{"formula": "CaC6", "sg": "P63/mmc", "xc": "DFT (PBEsol)", "bulk modulus [GPa]": 164, "observed": "CaC6 (rhombohedral, R-3m): bulk modulus = 119 GPa (300 K, synchrotron x-ray diffraction in diamond-anvil cell)"}
{"formula": "NbRu3Ti2", "case": "(110)-oriented film, slab thickness ca. 9 Å, Miller indices {110} in the underlying cubic lattice, Al substitution at the outermost Ru positions", "xc": "HISS", "calculated band gap [eV]": 0.00}
{"formula": "LaYLu4N6", "sg": "C2", "xc": "hybrid DFT (HSE06)", "remark": "doubtful: it includes the strain energy of another functional's geometry", "energy of formation [eV/atom]": -1.78}
{"formula": "Sc2SbSe", "sg": "P-6m2", "case": "(11-20) surface, 5.9 Å film", "xc": "DFT (r2SCAN)", "density of states within about 0.2 eV of the Fermi level [states/eV per atom]": 0.515}
{"formula": "(110) tetragonal PtRu surface", "sg": "P4/mmm, tetragonal", "case": "d_slab = 7.6 Å", "xc": "vdW-DF3-opt1", "surface energy [J/m2]": 2.82}
{"formula": "SrMn2F6", "sg": "C2/m", "xc": "r²SCAN+rVV10", "remark": "not the ground state", "largest spin moment on one atom [μB]": 4.364}
{"formula": "orthorhombic MgRhSi2", "sg": "Cmcm, orthorhombic", "case": "neutral N in an interstitial position, relative to the pure elements, supercell of 32 atoms", "xc": "TM", "remark": "doubtful: it includes the strain energy of another functional's geometry", "defect formation energy [eV]": -0.21}
{"formula": "C11b Cr2Al", "sg": "I4/mmm", "xc": "SCAN", "density of states within about 0.4 eV of the Fermi level [states/eV per atom]": 0.670}
{"formula": "(010) monoclinic AlInTe3 surface", "sg": "Cc, monoclinic", "case": "d_slab = 19.3 Å", "xc": "N12-SX", "calculated band gap [eV]": 1.46}
{"formula": "(010) monoclinic Cs2Ge3Te5 surface", "sg": "C2/m, monoclinic", "case": "d_slab = 6.5 Å", "xc": "AM05", "work function [eV]": 3.78}
{"formula": "(110) tetragonal Ag2Pt3 surface", "sg": "I4/mmm, tetragonal", "case": "d_slab = 3.9 Å", "xc": "EAM (force field)", "surface energy [J/m2]": 1.81}
{"formula": "(100) orthorhombic Au2Ca2Cu surface", "sg": "Immm, orthorhombic", "case": "d_slab = 6.3 Å", "xc": "AM05", "surface energy [J/m2]": 1.19}
{"formula": "monoclinic Hg2S2SeTe7Zn8", "sg": "C2, monoclinic", "xc": "DFT (PBEsol)", "volume [Å³/atom]": 26.7}
{"formula": "(110) tetragonal Fe3Pd5 surface", "sg": "P4/mmm, tetragonal", "case": "d_slab = 5.7 Å", "xc": "DFT (r2SCAN)", "remark": "doubtful: it includes the strain energy of another functional's geometry", "surface energy [J/m2]": 1.84}
{"formula": "rhombohedral CoPt3Se8", "sg": "R-3m, rhombohedral", "case": "nanosheet, thickness 1 layer", "xc": "DFT (PBEsol)", "density of states within about 0.2 eV of the Fermi level [states/eV per atom]": 0.791}
{"formula": "V5Pd", "sg": "C2/m", "xc": "DFT (r2SCAN)", "energy of formation [eV/atom]": -0.13}